First-principles data

24R-carborundum (#160), (0001) in-plane biaxial strain of -1.2% by DFT (PBE) → E(ε) − E(0) 5.676 meV atom⁻¹, direction-averaged in-plane stress σ<sub>ip</sub> (positive for tension) -7.302 GPa
BiSbO<sub>4</sub> (bismuth antimonate) (#65), under uniaxial strain of +2.4% in the [001] direction by PBE+D3 → cell volume per atom 15.0 Å^3/atom; vs measured: unstrained BiSbO4 (C2/c): volume = 12.86 Å³/atom (293 K, diffraction)
InGaP<sub>2</sub> (#156) by GW (G0W0@PBE) → computed direct band gap 1.030 eV; vs measured: InGaP2 (alloy, F-43m): band gap = 1.9 eV (295 K)
CuO (copper monoxide) (#131) by MACE-MPA-0 (machine-learned potential) → bulk modulus K 132 GPa
MoSeTe, sheet, +1.5% uniaxial strain in its plane, at right angles to a shortest lattice vector by DFT (PBEsol) (remark: doubtful) → m<sub>h</sub>* (harmonic average over directions) 0.796 m_e
CoPd3SiGe3 (Pm) by MACE-MPA-0 (machine-learned potential) → bulk modulus K 130 GPa
face-centered cubic platinum by DFT (PBE) → C<sub>44</sub> 80.21 GPa, Voigt-Reuss-Hill Poisson ratio ν<sub>VRH</sub> 0.380, longitudinal sound speed in the polycrystalline material 4.048 km/s, S-wave velocity of the polycrystalline material 1.781 km/s, Debye temperature from elastic constants 239.3 K; vs measured: C44 = 76.5 GPa (single crystal, 300 K), Poisson's ratio = 0.39, longitudinal speed of sound = 4152 m/s (polycrystal), transverse speed of sound = 1730 m/s (293 K), Debye temperature = 240 K (fcc)
Mg<sub>4</sub>S<sub>3</sub>Te (#6) by r2SCAN meta-GGA → electron band mass 0.26 m_e
PbSnGeTe<sub>4</sub>, nanosheet, under an in-plane biaxial strain of -0.8% by DFT (PBEsol) → ⟨d<sub>NN</sub>⟩ 2.931 Å, vertical height h between the lowest and highest atoms 11.17 Å, shortest bond length from Ge to its first coordination sphere 2.847 Å, maximum first-shell Ge–neighbour separation r<sub>max</sub> 3.021 Å
purple plague (gold dialuminide), under uniaxial strain of +1.6% in the [001] direction by DFT (PBEsol) → lowest zone-center optical phonon frequency (negative if imaginary) 226.9 cm-1
2H-CuInO2 (P63/mmc) by DFT (PBEsol) → cell volume per atom 13.6 Å^3/atom; vs measured: CuInO2 (R-3m): volume = 13.60 Å³/atom (diffraction)
SrMg (#221) by DFT (PBE) → volumetric mass density 2.533 g/cm^3, ⟨d<sub>NN</sub>⟩ 3.625 Å, lattice parameter along the a axis 4.186 Å, average Mg-site bond length (8 nearest neighbors) 3.625 Å
Si<sub>2</sub>GeSn (#156) by r2SCAN meta-GGA → lattice parameter along the a axis 4.074 Å, c 13.46 Å, volumetric mass density 4.250 g/cm^3, ⟨d<sub>NN</sub>⟩ 2.469 Å, shortest bond length from Ge to its first coordination sphere 2.444 Å, maximum first-shell Ge–neighbour separation r<sub>max</sub> 2.562 Å
Co<sub>6</sub>HfZr<sub>2</sub>Si<sub>6</sub> (#12), under uniaxial strain of +1.5% in the [100] direction by DFT (PBEsol) → DOS near E<sub>F</sub> (about ±0.4 eV) 0.577 states/eV per atom
Ga<sub>5</sub>P<sub>3</sub>As<sub>2</sub> (#160), lattice parameters set to In<sub>5</sub>P<sub>3</sub>As<sub>2</sub> values by PBE+D3(BJ) → computed energy band gap 0.00 eV; vs measured: unstrained GaAs0.4P0.6 (alloy, F-43m): band gap = 2.1 eV (300 K)
SiO<sub>2</sub> (silicon(IV) oxide) (#180), +1.6% equibiaxial strain in (10-10), other strain components zero by Tersoff (force field) → E(ε) − E(0) 5.806 meV atom⁻¹, direction-averaged in-plane stress σ<sub>ip</sub> (positive for tension) 3.964 GPa